First-principles data

- Ca4SnTe5 [I4/mmm, #139]: r²SCAN+rVV10 incompressibility 43 GPa
- KLuMo2O8 [Pbcn, #60]: r2SCAN incompressibility 38 GPa
- La2ScAlO6 [P21/c, #14]: r2SCAN incompressibility 178 GPa
- ZrGe2O6 [P42/mnm, #136]: r2SCAN incompressibility 232 GPa
- K2BaMo2O8 [R-3m, #166]: r²SCAN+rVV10 incompressibility 44 GPa
- AlN [Fm-3m]: r2SCAN incompressibility 276 GPa [experimental value: bulk modulus = 221 GPa (rocksalt)]
- Lu3HfPt4Sn4 [I-42m, #121]: r2SCAN incompressibility 119 GPa
- PdSeS [Pca21]: r²SCAN+rVV10 incompressibility 47 GPa
- W3ReC4 [P-6m2, #187]: r2SCAN incompressibility 414 GPa
- ordered InGeSiAs0.2P0.8 [Pmn21, #31]: r²SCAN+rVV10 incompressibility 74 GPa
- ZnBe7O8 [Cmc21, #36]: r2SCAN incompressibility 212 GPa
- B20 MnSi: r2SCAN incompressibility 189 GPa [experimental value: bulk modulus = 164 GPa]
- TlPb3Cu2GaSiO8 [P-1, #2]: r²SCAN+U incompressibility 19 GPa
- beta-USi2: r2SCAN incompressibility 106 GPa
- NiPdS3 [P21/m, #11]: r²SCAN+rVV10 incompressibility 37 GPa
- Y4ZrRuRhN [C2]: PBEsol incompressibility 99 GPa
- NaDy2NbO6 [P21/c, #14]: r²SCAN+rVV10 incompressibility 118 GPa
- MgSi2P2Cl2 [R-3m]: r²SCAN+rVV10 incompressibility 34 GPa
- BaCd2Zn2Se5 [P-4m2]: r²SCAN+rVV10 incompressibility 56 GPa
- Ra3Bi4O12 [Cmmm]: PBEsol incompressibility 113 GPa
- TlAl3Te5 [R32, #155]: r2SCAN incompressibility 20 GPa
- Ag2ZnIn2S5 [Cm, #8]: r2SCAN incompressibility 62 GPa
- CdSnSe3 [C2221]: r²SCAN+rVV10 incompressibility 25 GPa
- ZnRh2Se4 [Fd-3m]: r2SCAN incompressibility 95 GPa